Calculated properties

V5Ge (P-62m) by r2SCAN → atomic volume 14 Å^3/atom
CuCo2CrO4 (C2/m), +2.4% biaxial strain in the (001) plane by PBEsol → maximum distance from Cu to its first-shell neighbors 1.910 angstrom, out-of-plane strain normal to (001) -2.394 %
cubic Zr$_7$Te (Fm$\bar{3}$m, cubic) by AM05 → computed energy gap 0.0 eV
BNH2 (P43212), at 2 GPa by r2SCAN+D3(BJ) (remark: without LO-TO splitting) → ω$_{max}$(Γ) 3603 1/cm [measured: BNH2 (P43212) at ambient pressure: highest zone-centre phonon 3442 cm⁻¹ (105 K, ATR infrared spectroscopy)]
hexagonal NiTa$_5$ (P6$_3$/mmc, hexagonal) by r2SCAN → density of electronic states g(E) within roughly 0.4 eV on either side of the Fermi level 0.846 states/eV per atom
orthorhombic C$_4$H$_6$I$_2$N$_2$Zn (Cmcm, orthorhombic), at 8 gigapascals by rVV10 (remark: doubtful) → directionally averaged hole effective mass (harmonic mean) 0.598 m_e
monoclinic Cu$_5$Ag (P2/m, monoclinic) by PBEsol → atomic volume 12 Å^3/atom
monoclinic C$_{26}$H$_{16}$O$_2$ (P2$_1$/c, monoclinic), +3% (010) biaxial strain by r2SCAN+D3(BJ)-ATM → directionally averaged hole effective mass (harmonic mean) 2.307 m_e, elastic strain energy 0.745 meV atom⁻¹, mean in-plane stress (negative in compression) 0.354 GPa
monoclinic ordered In$_{0.625}$Ga$_{0.375}$Te (Pm, monoclinic) by SCAN (remark: doubtful: it includes the strain energy of another functional's geometry) → E$_{form}$ -0.3 eV atom⁻¹
orthorhombic Co$_2$MnCrZr$_2$ (Cmcm, orthorhombic) by LDA → density of electronic states g(E) within roughly 0.4 eV on either side of the Fermi level 1.303 states/eV per atom, spin polarisation in the vicinity of the Fermi level -4.38 %, maximum local spin moment 1.070 μB
RbMg3CdP3 (Pmm2), on the lattice of CsMg3CdP3 by r2SCAN → Voigt–Reuss–Hill shear modulus 12.93 GPa, isotropic Young's modulus in the Voigt–Reuss–Hill (VRH) scheme 33.51 GPa, ν$_H$ 0.296, longitudinal acoustic velocity (polycrystalline average) 3.875 km/s, shear sound speed (polycrystalline) 2.085 km/s
orthorhombic ordered Mg$_{0.25}$Hg$_{0.75}$Te (Amm2, orthorhombic) by r2SCAN → crystallographic density D$_x$ 6.721 g/cc, mean NN distance 2.824 angstrom, lattice constant a 4.643 angstrom, unit cell dimension b 9.255 angstrom, cell parameter along the c axis 13.07 angstrom, average distance from the Mg site to its 4 nearest neighbors 2.805 angstrom
tetragonal GaNi$_6$Mg (P4/mmm, tetragonal) by PBEsol → computed energy gap 0.0 eV
triclinic SiGe$_3$N$_4$O$_2$ (P1, triclinic), +3% (001) biaxial strain by r2SCAN → average electron effective mass 0.36 m_e
orthorhombic C$_6$H$_{10}$N$_2$O$_4$ (Ibam, orthorhombic), at 3 gigapascals by r2SCANh → computed smallest direct gap 2.259 eV
BaTiO3 (I4/m) by AK13 (remark: doubtful) → average electron effective mass 2.44 m_e [measured: BaTiO3 (phase not stated): electron mass 10 m_e (smallest effective mass, slightly oxygen-deficient)]
orthorhombic Ag$_3$AuSr$_4$ (Pmm2, orthorhombic), with the lattice vectors of Sr$_4$AuZn$_3$ by r2SCAN → incompressibility 35 GPa
orthorhombic VSnF$_5$ (Immm, orthorhombic), nonmagnetic calculation by r2SCAN (remark: doubtful) → computed energy gap 0.0 eV
rhombohedral ZnNi$_2$AgSc$_4$ (R$\bar{3}$m, rhombohedral) by r2SCAN-L → density of electronic states g(E) within roughly 0.2 eV on either side of the Fermi level 0.744 states/eV per atom
triclinic SnZrHf$_2$S$_8$ (P1, triclinic) by r2SCAN+D3(BJ) → atomic volume 23 Å^3/atom
rhombohedral Zn$_3$HgS$_2$Se$_2$ (R3m, rhombohedral), -1% (0001) biaxial strain by PBEsol (remark: doubtful: the gap is so narrow that the bands may be crossed or inverted) → computed energy gap 0.1 eV
orthorhombic C$_4$H$_6$N$_2$S$_2$Sn (Pmmn, orthorhombic), at 4 gigapascals by r2SCAN+D3(BJ) → average electron effective mass 0.83 m_e
orthorhombic Al$_2$CoCu$_2$Nb (Pmma, orthorhombic), uniaxial strain ε = -2% along [010] by LDA → atomic volume 13 Å^3/atom
β-ZrSi, uniaxial strain ε = +1.5% along [100] by HSE06 → density of electronic states g(E) within roughly 0.2 eV on either side of the Fermi level 0.224 states/eV per atom, mean carrier speed at the Fermi energy 5.495 10⁵ m/s, elastic strain energy 2.044 meV atom⁻¹, uniaxial stress σ (positive in tension) 2.592 GPa
tetragonal WHfO$_4$ (P4/nmm, tetragonal) by AM05 (remark: doubtful: it includes the strain energy of another functional's geometry) → E$_{form}$ -2.5 eV atom⁻¹
orthorhombic MoTa$_{11}$ (Cmmm, orthorhombic) by MACE-MPA-0 (machine-learned potential) → Voigt–Reuss–Hill shear modulus 41.93 GPa, isotropic Young's modulus in the Voigt–Reuss–Hill (VRH) scheme 118.1 GPa, ν$_H$ 0.408, longitudinal acoustic velocity (polycrystalline average) 4.102 km/s, shear sound speed (polycrystalline) 1.617 km/s, Θ$_D$ (elastic) 208.2 K
cubic TaKO$_3$ (Pm$\bar{3}$m, cubic) by PBEsol → lattice constant a 3.990 angstrom, crystallographic density D$_x$ 7.006 g/cc, mean NN distance 2.160 angstrom [measured: a = 3.989 Å (cubic perovskite), density 7.022 g/cm³ (cubic perovskite, calculated from crystal structure)]
Au2Ag3 (I4/mmm) by LDA → E$_{form}$ 0.0 eV atom⁻¹
monoclinic Mo$_6$NbTa$_2$ (C2/m, monoclinic) by r2SCAN → density of electronic states g(E) within roughly 0.2 eV on either side of the Fermi level 0.468 states/eV per atom
orthorhombic CaBa$_2$As$_2$ (Ibam, orthorhombic) by r2SCAN → directionally averaged hole effective mass (harmonic mean) 0.386 m_e
tetragonal AlCuNiCo (P4mm, tetragonal) by r2SCAN+rVV10 (remark: doubtful: it includes the strain energy of another functional's geometry) → E$_{form}$ -0.1 eV atom⁻¹
rhombohedral In$_2$Hf$_3$ (R$\bar{3}$m, rhombohedral) by r2SCAN → crystallographic density D$_x$ 11.77 g/cc, mean NN distance 2.962 angstrom, lattice constant a 4.944 angstrom, cell parameter along the c axis 15.30 angstrom, average distance from the Hf site to its first coordination shell 3.198 angstrom